Computed values

LDA predicts that the (11-20) facet of rhombohedral NiPd (R-3m) (film 5.3 angstroms in thickness) has a net magnetic moment of 0.57 μB/atom.

LDA predicts that the (11-20) facet of rhombohedral Bi (film 9.1 angstroms in thickness) has a work function of 4.09 eV. Measurements on Bi (α-As type, R-3m) find a work function of 4.3 eV.

WC gives α-Ti (P63/mmc) (under +1.6% of biaxial strain in the (0001) plane) a density of states within about 0.4 eV of the Fermi level of 1.213 states/eV per atom.

PBEsol gives the (11-20) facet of rhombohedral CdZnSeTe (R3m) (film 6.4 angstroms in thickness) an ionization energy of 5.43 eV.

r²SCAN+rVV10 gives monoclinic HSnPO3 (Cc) a lattice constant a of 7.038 Å, a lattice constant b of 12.04 Å, a lattice constant c of 4.643 Å, a density of 3.995 g/cm³, a mean distance to the nearest neighbour of 1.588 Å and a β of the conventional cell of 122.9 °. Measurements on it find a = 7.076, b = 12.347, c = 4.682 Å (295 K, X-ray diffraction, on the paper's own axes).

LDA predicts that an atomically thin sheet of orthorhombic PbBr2 (Pnma) (1-layer-thick film) has an electron affinity of 4.62 eV.

r2SCAN predicts that the point defect Vac_Hf^0 in trigonal HfTiVN3 (P3m1) (supercell size: 24 atoms) has a mean outward shift of the defect site's first shell of neighbours of 0.052 Å and a largest shift of a host atom of 0.221 Å.

r2SCAN gives the (11-20) facet of trigonal Al2NP (P3m1) (film 5.2 angstroms in thickness) an electron affinity of 3.75 eV.